DFT results

As$_2$In$_5$PSb$_2$ (R3m), under 2 GPa pressure by DFT-PBE → volume per atom 30.3 A^3/atom
V4CP2 (P-62m) by DFT-PBE → mean density of states in a window of roughly ±0.4 eV centred on E$_F$ 0.664 states/eV per atom
C (carbon), ultrathin sheet, +2% in-plane biaxial strain by DFT (LDA) → total energy per atom referenced to zero strain 26.66 meV/atom, mean in-plane stress (σ$_{xx}$ + σ$_{yy}$)/2 (negative in compression) 7.866 N/m
Al$_2$COTi$_4$ (P$\bar{3}$m1) by DFT-PBEsol → D$_{calc}$ 4.308 g/cc, ⟨d$_{NN}$⟩ 2.262 angstrom, unit-cell edge length a 2.990 angstrom, length of lattice vector c 13.61 angstrom, average distance from the O site to its 6 nearest neighbors 2.105 angstrom
Ba$_2$O$_6$SnTi (P4/mmm), same cell size and shape as Pb$_2$TiSnO$_6$ by DFT-PBE → calculated band gap 2.00 eV
Pd (palladium), -2% (001) biaxial strain by DFT-PBEsol → mean density of states in a window of roughly ±0.2 eV centred on E$_F$ 2.066 states/eV per atom, avg. Fermi velocity v$_F$ 3.051 10⁵ m/s, total energy per atom referenced to zero strain 6.416 meV/atom, mean in-plane stress σ$_∥$ (positive = tensile) -3.858 GPa
GeO$_6$Si$_2$ (C222), under 8 GPa pressure by PET-OMat-S+D3(BJ) (machine-learned potential) → volume per atom 13.7 A^3/atom
O$_8$Ti$_3$Zr (C222), +0.8% (010) biaxial strain by DFT-PBE (remark: doubtful) → hole effective mass (harmonic mean over directions) 2.412 m_0
Co$_2$Fe$_3$ (Fmmm), +2% (100) biaxial strain by DFT-PBEsol → mean density of states in a window of roughly ±0.2 eV centred on E$_F$ 1.129 states/eV per atom, spin polarization ratio near the Fermi energy -38.69 %, largest local spin magnetic moment μ$_{spin}$ 2.433 μ_B, total energy per atom referenced to zero strain 5.649 meV/atom, mean in-plane stress σ$_∥$ (positive = tensile) 4.428 GPa
AsClTa, ultrathin sheet, ε$_{xx}$ = +3.2%, other strain components zero, x ∥ shortest lattice vector by DFT-PBEsol → ⟨d$_{NN}$⟩ 2.569 angstrom, thickness d from the bottommost to the topmost atom 3.745 angstrom, min. As–1NN distance 2.714 angstrom, longest As bond length in the first coordination shell 2.714 angstrom
Ca$_7$CoO$_{12}$Pt$_2$ (C2) by PBE+U → unit-cell edge length a 9.217 angstrom, unit-cell parameter b 9.316 angstrom, length of lattice vector c 6.570 angstrom, conventional-cell β 91.40 deg
NiSi (nickel monosilicide) (P6$_3$/mmc) by DFT-r2SCAN → ΔH$_f$ 0.03 eV per atom; vs experiment: NiSi (Pnma): formation enthalpy -86.3 kJ/mol, or -0.447 eV/atom
delta-WN (P-6m2), -1% uniaxial strain along [1-100] by DFT-PBEsol → wavenumber of the lowest-lying optical phonon at the Brillouin zone centre (negative if imaginary) 478.1 cm^-1
bct Sn (I4/mmm) by DFT-PBE → D$_{calc}$ 7.091 g/cc, ⟨d$_{NN}$⟩ 3.322 angstrom, unit-cell edge length a 3.631 angstrom, length of lattice vector c 4.217 angstrom, average distance from the Sn site to its 12 nearest neighbors 3.425 angstrom; vs experiment: a = 3.182, c = 5.831 Å (diffraction); Sn (white tin, I41/amd): density 7.3 g/cm³ (293 K)
Sr2BiTaO6 (Amm2), +1.5% shear strain between [001] and [100] by DFT-r2SCAN → calculated minimum direct band gap 1.845 eV
KLaO$_6$Sn$_2$ (P4/mmm), uniaxial [001] strain of -3% by SevenNet-l3i5+D3(BJ) (machine-learned potential) → volume per atom 13.4 A^3/atom
Ba$_3$O$_7$Zr$_2$ (I4/mmm) by DFT-PBE → calculated minimum direct band gap 3.311 eV
AlC$_4$Hf$_6$Si (P$\bar{6}$m2) by PET-OMat-S (machine-learned potential) → single-crystal elastic constant C44 116.7 GPa
NaLaS$_2$ (sodium lanthanum disulfide) (R$\bar{3}$m) by DFT-PBEsol → volume per atom 24.8 A^3/atom
NiCu2Hg (P4/mmm) by DFT-r2SCAN → volume per atom 13.3 A^3/atom
Co$_2$GeSi (P4/mmm) by DFT-PBEsol → D$_{calc}$ 8.076 g/cc, ⟨d$_{NN}$⟩ 2.405 angstrom, unit-cell edge length a 2.729 angstrom, length of lattice vector c 6.036 angstrom, average distance from the Co site to its 14 nearest neighbors 2.612 angstrom
HfZrO4 (R-3m), at 6 GPa by DFT-r2SCAN → wavenumber of the lowest-lying optical phonon at the Brillouin zone centre (negative if imaginary) 115.3 cm^-1
beta1-AlCu$_3$, same cell size and shape as Ni$_3$Al by DFT (LDA) → mean density of states in a window of roughly ±0.2 eV centred on E$_F$ 0.243 states/eV per atom, avg. Fermi velocity v$_F$ 12.28 10⁵ m/s
ZrTiO$_4$ (zirconium titanate) (I$\bar{4}$m2), +1% (001) biaxial strain by rigid-ion Morse (force field) → total energy per atom referenced to zero strain 3.211 meV/atom, mean in-plane stress σ$_∥$ (positive = tensile) 3.943 GPa